Computed values

Ba2RhAuN (space group P4/mmm) was studied in DFT-r2SCAN, where its volume equals 25.0 Å³/atom.
K2NaGa3Te6 (space group C2/m) was studied in PET-MAD-S 1.6 (machine-learned potential), where its volume equals 30.0 Å³/atom.
ordered ZnS<sub>0.25</sub>Se<sub>0.75</sub> (space group Cm, monoclinic) was studied in DFT-PBEsol, where its volume equals 21.5 Å³/atom.
Within DFT-PBEsol, Cu<sub>2</sub>Ti (space group P6/mmm, hexagonal) is found to have a volume of 12.8 Å³/atom.
Within DFT-r2SCAN, RhS<sub>2</sub>Te (space group R-3m, rhombohedral) is found to have a volume of 21.2 Å³/atom.
Within r²SCAN+SOC, GaTiZn (space group P-6m2, hexagonal) is found to have a volume of 15.1 Å³/atom.
Within DFT-HSE06, Cs2AgNbS4 (space group Fddd) is found to have a volume of 33.9 Å³/atom. As measured, it has a volume of 32.21 Å³/atom (diffraction).
Co<sub>2</sub>MoSi<sub>3</sub>Ti<sub>3</sub> (space group Amm2, orthorhombic) was studied in DFT-r2SCAN, where its volume equals 13.5 Å³/atom.